compound, space group, theory, result, measured
HfCl₂, R3m, HSE06+D3, calculated band-gap energy 1.41 eV, -
In₂AsP, I4̄2d, "AMSET without the carriers' screening of phonons (r²SCAN's bands fitted to HSE06's, with spin-orbit coupling)", "AMSET hole drift mobility at T = 600 K 66 cm²/(V s); AMSET-calculated p-type power factor maximized over carrier concentration at 600 K 36.5 μW/(cm K²); Seebeck coefficient calculated with AMSET at 600 K and a hole concentration of 10¹⁹ cm⁻³ 381 μV/K; dimensionless figure of merit at 600 K, optimized over hole concentration, for an assumed phonon thermal conductivity 0.91; hole drift mobility along the second-best axis at T = 600 K from AMSET 65 cm²/(V s); inverse hole lifetime due to polar phonons in the impurity-free crystal at 600 K 46.5 per ps", -
Ca₅Ag₃, I4/mcm, r²SCAN, net magnetic moment μ 0.00 μB/atom, -
Fe₆CoGe, R3̄m, "r²SCAN, with independent particles", optical constant k of the film at 193 nm 1.75; film n at 193 nm 1.57; absorber thickness for OD = 3 at λ = 193 nm 62 nm, -
HfH2S, R3m, r²SCAN+rVV10, largest principal value of the r2SCAN BTE lattice thermal conductivity tensor at 300 K 35.44 W/(m·K), -
ZrHSe, P6̄m2, r²SCAN+rVV10, net magnetic moment μ 0.00 μB/atom, -
BaNb₇O₉, P4/mmm, "Meep, on r²SCAN", WGP extinction ratio at 365 nm 19.3 dB; transmittance of the wire-grid polariser at a wavelength of 365 nm 64 %, -
K₂AuP, Cmcm, r²SCAN, volume per atom 27.9 Å³ per atom, volume 27.90 Å³/atom (diffraction)